Calculated properties

1. Ag2ZnGeTe4 [I-4, No. 82], +1.2% shear deformation between [100] and [001]: DFT-PBEsol (remark: without LO-TO splitting) maximum zone-center phonon frequency (no LO-TO splitting) 212 1/cm
2. TiRuNiAl [F-43m, No. 216]: DFT-r2SCAN (remark: without LO-TO splitting) maximum zone-center phonon frequency (no LO-TO splitting) 328 1/cm
3. α-nitrogen [Pa-3, No. 205], under an applied pressure of 3 GPa: rVV10 (remark: without LO-TO splitting) maximum zone-center phonon frequency (no LO-TO splitting) 2332 1/cm; vs observed: N2 (Pa-3) at ambient pressure: highest zone-centre phonon = 2328 cm⁻¹ (Raman)
4. CaRhGeSi2 [I4mm, No. 107]: DFT-PBEsol (remark: without LO-TO splitting) maximum zone-center phonon frequency (no LO-TO splitting) 377 1/cm
5. CsKOsO4 [I-4]: MACE-MPA-0 (machine-learned potential) (remark: without LO-TO splitting) maximum zone-center phonon frequency (no LO-TO splitting) 859 1/cm
6. ZnTe [P6422], +2.25% uniaxial strain along [0001], other dimensions held: DFT (LDA) (remark: without LO-TO splitting) maximum zone-center phonon frequency (no LO-TO splitting) 194 1/cm; vs observed: unstrained ZnTe (F-43m): highest zone-centre phonon = 176.8 cm⁻¹ (inelastic neutron scattering at room temperature)
7. InGaAl2Sb2As2 [Cm], +3.6% uniaxial strain along [010], other dimensions held: PET-MAD-S 1.6 (machine-learned potential) (remark: without LO-TO splitting) maximum zone-center phonon frequency (no LO-TO splitting) 329 1/cm
8. ordered ZrS1.5Se0.5 [Pm, No. 6]: r2SCAN+rVV10 (remark: without LO-TO splitting) maximum zone-center phonon frequency (no LO-TO splitting) 323 1/cm
9. Lu3Zr [Pm-3m, No. 221]: DFT-PBEsol (remark: without LO-TO splitting) maximum zone-center phonon frequency (no LO-TO splitting) 133 1/cm
10. Nb2PtAl3 [P63/mmc, No. 194]: PET-OMat-S (machine-learned potential) (remark: without LO-TO splitting) maximum zone-center phonon frequency (no LO-TO splitting) 516 1/cm
11. IrRh2Pt [I-4m2, No. 119]: DFT-HSE06 (remark: without LO-TO splitting) maximum zone-center phonon frequency (no LO-TO splitting) 229 1/cm
12. barium oxide (BaO) [P63/mmc, No. 194]: DFT (LDA) (remark: without LO-TO splitting) maximum zone-center phonon frequency (no LO-TO splitting) 265 1/cm; vs observed: BaO (Fm-3m): highest zone-centre phonon = 146 cm⁻¹ (infrared TO mode)
13. MoNi2Si2 [P4/mbm, No. 127]: DFT-PBEsol (remark: without LO-TO splitting) maximum zone-center phonon frequency (no LO-TO splitting) 442 1/cm
14. Ca2Cu [I4/mmm, No. 139]: SevenNet-0 (machine-learned potential) (remark: without LO-TO splitting) maximum zone-center phonon frequency (no LO-TO splitting) 183 1/cm
15. ZnTiO3 [Cmc21]: DFT-r2SCAN (remark: without LO-TO splitting) maximum zone-center phonon frequency (no LO-TO splitting) 775 1/cm
16. BeZnGe2Bi4 [I-4, No. 82]: DFT-PBEsol (remark: without LO-TO splitting) maximum zone-center phonon frequency (no LO-TO splitting) 431 1/cm
17. In4AlPSb4 [R3m, No. 160]: DFT-r2SCAN (remark: without LO-TO splitting) maximum zone-center phonon frequency (no LO-TO splitting) 316 1/cm
18. CaAlLaAg [P4mm]: PET-OMat-S (machine-learned potential) (remark: without LO-TO splitting) maximum zone-center phonon frequency (no LO-TO splitting) 201 1/cm
19. SnGeO4 [I-4m2]: DFT-PBEsol (remark: without LO-TO splitting) maximum zone-center phonon frequency (no LO-TO splitting) 782 1/cm
20. AlB2Sb3 [P3m1, No. 156]: DFT-r2SCAN (remark: without LO-TO splitting) maximum zone-center phonon frequency (no LO-TO splitting) 585 1/cm
21. TiHfTaGe6 [P2, No. 3], under an applied pressure of 3 GPa: DFT-PBEsol (remark: without LO-TO splitting) maximum zone-center phonon frequency (no LO-TO splitting) 288 1/cm
22. ZrTa2C [Cmmm], +1% biaxial strain in the (001) plane: DFT-HSE06 (remark: without LO-TO splitting) maximum zone-center phonon frequency (no LO-TO splitting) 757 1/cm
23. Fr2ZnCdI6 [P-3m1, No. 164]: PET-MAD-S 1.6 (machine-learned potential) (remark: without LO-TO splitting) maximum zone-center phonon frequency (no LO-TO splitting) 156 1/cm
24. CsK3AuCl3 [Pm-3m], +3% biaxial strain in the (111) plane, other dimensions held: DFT-PBEsol (remark: without LO-TO splitting) maximum zone-center phonon frequency (no LO-TO splitting) 137 1/cm
25. Ba2IrZnN [P4/mmm], -1% uniaxial strain along [110]: MACE-MPA-0 (machine-learned potential) (remark: without LO-TO splitting) maximum zone-center phonon frequency (no LO-TO splitting) 450 1/cm
26. Hf2Pd [I4/mmm]: MACE-MPA-0 (machine-learned potential) (remark: without LO-TO splitting) maximum zone-center phonon frequency (no LO-TO splitting) 169 1/cm
27. HfPdCuSn2 [I-4m2]: DFT-PBEsol (remark: without LO-TO splitting) maximum zone-center phonon frequency (no LO-TO splitting) 235 1/cm
28. Zn7Se5Te2 [R3m, No. 160]: DFT-PBEsol (remark: without LO-TO splitting) maximum zone-center phonon frequency (no LO-TO splitting) 239 1/cm
29. GaAl2B2N5 [Imm2, No. 44]: DFT-r2SCAN (remark: without LO-TO splitting) maximum zone-center phonon frequency (no LO-TO splitting) 999 1/cm
30. PdCuSb2 [P-3m1, No. 164]: DFT-PBEsol (remark: without LO-TO splitting) maximum zone-center phonon frequency (no LO-TO splitting) 222 1/cm
31. CdHgSTe [Pmm2], -0.8% biaxial strain in the (001) plane: GAM (remark: without LO-TO splitting) maximum zone-center phonon frequency (no LO-TO splitting) 230 1/cm
32. KIrS2 [P-3m1, No. 164], at the lattice parameters of KIrSe2: DFT-PBEsol (remark: without LO-TO splitting) maximum zone-center phonon frequency (no LO-TO splitting) 302 1/cm